First-principles data

PBEsol predicts that ordered Cd₀.₇₅Zn₀.₂₅Se in P4̄3m, no. 215 has a lowest zone-centre optic mode frequency (negative when imaginary) of 38.98 cm^-1 and a signed birefringence (nε − nω) of 0.000. optB88-vdW predicts that In₄NPAs₂ in R3m, no. 160 has a N(E) within ~0.2 eV of EF of 0.098 states/eV per atom. evGW0@r2SCAN gives SrCaAgAs in F4̄3m, no. 216 (constrained to the SrCaAgSb lattice) (remark: doubtful: the gap is so narrow that the bands may be crossed or inverted) a computed band gap of 0.08 eV. r²SCAN predicts that BaBe2PAs in I4mm has a volume per atom of 19.0 Å^3/atom. PBEsol gives SrGa₂O₄ in P2₁, no. 4 a computed band gap of 3.05 eV. As measured, SrGa2O4 (phase not stated) has an optical gap of 4.7 eV (optical absorption). PBEsol gives wolframite-type InVO₄ (under 3 GPa) a static dielectric constant of 33.9. PBEsol gives MgZnO2 in Pmmn a computed minimum direct energy gap of 2.880 eV. In experiments on MgZnO2 (alloy, P63mc), the band gap is 4.5 eV (film). PET-OMAD-S (machine-learned potential) predicts that PdPtSi in F4̄3m, no. 216 has a volume per atom of 15.1 Å^3/atom. vdW-DF3-opt2 gives irarsite (IrAsS) in P2₁3, no. 198 a volume per atom of 16.5 Å^3/atom. HSE06 gives SrMg3SnN4 in Cm (+0.75% biaxial strain in the (001) plane) a lowest zone-centre optic mode frequency (negative when imaginary) of 59.66 cm^-1. SevenNet-0 (machine-learned potential) predicts that SrMn₂Bi₂ in P3̄m1, no. 164 (remark: not the ground state) has a lowest zone-centre optic mode frequency (negative when imaginary) of 27.99 cm^-1. PET-OMAD-S (machine-learned potential) predicts that VHfTaC₃ in P3̄m1, no. 164 has a B0 of 274 GPa.